Simulation summary

| formula | space group | system | functional | remark | result | lab value |
|---|---|---|---|---|---|---|
| monoclinic C1 K4 N4 Si1 | C2/m, monoclinic | - | r2SCAN+D4 | doubtful: it includes the strain energy of another functional's geometry | E_f -0.41 eV atom⁻¹ | - |
| monoclinic Cl5 Cs2 F1 K1 Pd1 | Cm, monoclinic | - | vdW-DF2 | doubtful: the average over energy may be far from the value at the Fermi level itself, and can even change the other way | density of states N(E) averaged over approximately E_F ± 0.2 eV 0.522 states/eV per atom | - |
| hexagonal Au2 Nb1 | P6/mmm, hexagonal | - | PBEsol | - | lowest ω_opt(Γ) (< 0 if imaginary) 58.05 cm⁻¹ | - |
| rhombohedral titanium nitride | R3m, rhombohedral | - | PBEsol | doubtful | phonon-limited basal-plane resistivity at 300 K 32.11 μΩ·cm; phonon-limited electrical resistivity ρ_c at 300 K 55.22 μΩ·cm; dimensionless electron–phonon coupling λ_el-ph 0.174; mean free path l_e of conduction electrons at 300 K 11.01 nm | TiN (Fm-3m): resistivity 25 μΩ cm (bulk) |
| cubic Br6 Ir1 K1 Rb2 | Fm3̄m, cubic | - | PBEsol | - | electron band mass 0.56 mₑ | - |
| orthorhombic Cl1 H1 I2 Rb4 | Cmmm, orthorhombic | - | vdW-DF3-opt1 | - | calculated band gap E_g 2.93 eV | - |
| YbHgSn | P63mc | +1% biaxial strain in the (0001) plane | optB86b-vdW | doubtful | density of states N(E) averaged over approximately E_F ± 0.2 eV 0.190 states/eV per atom | - |
| Cd3ZnTe4 | Cm | - | SCAN | - | calculated band gap E_g 0.99 eV | - |
| rhombohedral Ag1 Ca1 Cl1 Te1 | R3̄m, rhombohedral | - | LDA | - | lowest ω_opt(Γ) (< 0 if imaginary) 35.63 cm⁻¹ | - |
| hexagonal Mo1 N3 Nb1 Zr1 | P6₃22, hexagonal | - | HSE06 | - | E_f -0.97 eV atom⁻¹ | - |
| orthorhombic Cu2 Si1 Te3 | Cmc2₁, orthorhombic | - | LDA | doubtful: it includes the strain energy of another functional's geometry | E_f -0.03 eV atom⁻¹ | - |
| InAl3N3Sb | P3m1 | - | r2SCAN+rVV10 | without LO-TO splitting | maximum zone-center phonon frequency (no LO-TO splitting) 768 cm⁻¹ | - |
| Be4IrAl | F-43m | - | PBEsol | - | calculated band gap E_g 0.80 eV | - |
| RbCdPO4 | I-4 | - | HSE06 | - | calculated minimum direct band gap 5.186 eV | - |
| rhombohedral ordered In₀.₂Ga₀.₆Al₀.₂N | R3m, rhombohedral | - | HSE06 | - | calculated band gap E_g 1.97 eV | - |
| tetragonal ordered Mg₀.₅Cd₀.₅SiP₂ | I4̄, tetragonal | -2.4% biaxial strain in the (001) plane | HSE06 | - | volume 20.6 Å^3/atom | - |
| RuPt | P-6m2 | - | LDA+SOC | - | density of states N(E) averaged over approximately E_F ± 0.2 eV 1.273 states/eV per atom; average v_F 3.637 10⁵ m/s | - |
| TaWRu4Rh2 | P4/mmm | - | PET-OMat-S (machine-learned potential) | - | volume 14.6 Å^3/atom | - |
| cubic Ag3 Ga1 | Pm3̄m, cubic | -1.6% biaxial strain in the (111) plane | HSE06 | - | calculated band gap E_g 0.00 eV | - |
| LaRu2AsP | I4mm | - | LDA | - | density of states N(E) averaged over approximately E_F ± 0.2 eV 0.516 states/eV per atom | - |
| hexagonal Rh3 W1 | P6₃/mmc, hexagonal | - | SevenNet-0 (machine-learned potential) | - | volume 14.5 Å^3/atom | volume 14.00 Å³/atom (diffraction) |
| CaP2O6 | C2/m | - | PBEsol | - | lowest ω_opt(Γ) (< 0 if imaginary) -434.2 cm⁻¹; average high-frequency dielectric constant 2.796; directionally averaged long-wavelength refractive index 1.672 | CaP2O6 (tetragonal): refractive index 1.588 (anisotropic crystal) |
| tetragonal ordered Cd₀.₈Hg₀.₂Se₀.₂Te₀.₈ | I4̄m2, tetragonal | - | Stillinger-Weber (force field) | - | lowest ω_opt(Γ) (< 0 if imaginary) 37.34 cm⁻¹ | - |
| tetragonal Si1 Ti1 Zr1 | I4/mmm, tetragonal | +1.2% biaxial strain in the (001) plane | PET-OMat-S (machine-learned potential) | - | volume 17.9 Å^3/atom | - |
| monoclinic Mg1 Pb1 S1 Se1 | C2/m, monoclinic | - | r2SCAN | - | electron band mass 0.32 mₑ | - |
| YRh3Ga2 | P6/mmm | - | PET-OMAD-S (machine-learned potential) | - | volume 16.5 Å^3/atom | - |
| LiBiOSe | P4/nmm | - | LDA | - | volume 17.0 Å^3/atom | - |
| tetragonal Fe1 Nb1 Ni1 Si2 | I4̄m2, tetragonal | - | optPBE-vdW | without LO-TO splitting | maximum zone-center phonon frequency (no LO-TO splitting) 528 cm⁻¹ | - |
| monoclinic As5 B3 Ga1 In1 | Cm, monoclinic | - | PBE0 | - | calculated minimum direct band gap 1.588 eV | - |
| A15 Mo₃Sn | - | - | LAK | - | volume 17.2 Å^3/atom | - |
| Mn3PtC | P-4m2 | on the lattice of Mn3PtN | PBEsol | - | density of states N(E) averaged over approximately E_F ± 0.4 eV 0.728 states/eV per atom; largest normal-mode wavenumber at the simulation cell's Brillouin-zone center 736.2 cm⁻¹; largest local magnetic moment (spin contribution) 2.279 μB | - |
| tetragonal Ag1 Ge1 In1 Se4 | I4̄, tetragonal | +0.5% uniaxial strain along [001] | HSE06 | - | volume 27.0 Å^3/atom | - |